First-principles data

NaLiAl2S4 (P3m1) by DFT-PBEsol (remark: doubtful: it includes the strain energy of another functional's geometry) → ΔE_f -1.0 eV atom⁻¹
MoSeTe (P-6m2), bromine incorporated on the selenium sublattice (Br_Se), 1-in-8 replacement by r2SCAN+rVV10 → computed widest band gap in the vicinity of the Fermi level 0.459 eV, computed highest occupied to lowest unoccupied eigenvalue gap 0.000 eV
Al2GaP2As (P3m1) by PBE0@PBE → computed energy band gap 2.5 eV
Cd4Te3Se (P-43m) by DFT-PBE → directionally averaged hole effective mass (harmonic mean) 0.122 m0
stishovite (silica) (P4_2/mnm), neutral vacant silicon site (Va_Si), periodic cell with 24 atoms by DFT-PBE (remark: doubtful: the moment doesn't fit the electron count, so bands are partly filled on this k-mesh) → total spin magnetic moment of the cell 3.343 μB, largest local magnetic moment (spin contribution) 0.436 μB
fcc silver(001) slab, 4.0 Å thick layer by DFT (LDA) → computed energy band gap 0.0 eV [expt.: bulk Ag (Fm-3m): band gap 0 eV (a metal, no gap)]
AlYO3 (P3m1) by MACE-MPA-0+D3(BJ) (machine-learned potential) (remark: doubtful: it relaxed to a cell whose proportions differ from the given one's by over 8%) → atomic volume 13 Å³/atom [expt.: AlYO3 (P63/mmc): volume 12.34 Å³/atom (diffraction)]
WAlN2 (P3m1), (11-20) surface, 5.9 Å film by DFT-PBEsol → surface energy σ 1.5 J/m^2